First-principles data

We ran rMS-RPBEl on a titanium-on-tantalum substitution (12-fold site) in Ta3B2 (P4/mbm, #127) (1 in 18) and found that its density of states within about 0.4 eV of the Fermi level is 0.320 states/eV per atom. When Lu substituting for Ta in theta-TaN (P-6m2) (1 in 18) is calculated with MACE-MPA-0 (machine-learned potential), the substitution energy is -0.28 eV. We ran HISS+SOC on a (001)-oriented LaSe2 surface (P21/c, #14) (4.2 Å film) and found that its calculated band gap is 3.40 eV. As measured, LaSe2 (P21/c) has a band gap of 1.06 eV (film, optical transmission). When monoclinic Cu2SiS3 (Cc, #9) is calculated with MACE-MPA-0 (machine-learned potential), the volume is 17.8 Å³ per atom. When a neutral Hf-on-Al antisite in Hf4AlC2Te (P-6m2) (32-atom cell) is calculated with MGGAC, the density of states within about 0.4 eV of the Fermi level is 0.357 states/eV per atom. We ran HSEsol on MgHfNi4 (F-43m, #216) and found that its density of states within about 0.4 eV of the Fermi level is 0.471 states/eV per atom. When Ta2WMo2S10 (Cm, #8) is calculated with HISS, the density of states within about 0.4 eV of the Fermi level is 0.212 states/eV per atom. We ran r2SCAN meta-GGA on MgCd2Y3Cu3 (Amm2, #38) and found that its density of states within about 0.4 eV of the Fermi level is 0.705 states/eV per atom and its energy of mixing from MgYCu and CdYCu in the P-62m structure is -6.212 meV/atom.